DFT results

W$_4$Cr (R$\bar{3}$m), (0001)-oriented surface, 13.5-Å-thick slab by PW91 => computed energy gap 0.00 eV
GeBi$_2$Te$_4$ (R$\bar{3}$m) by HSE03 => computed energy gap 0.75 eV; vs measured: band gap 0.2 eV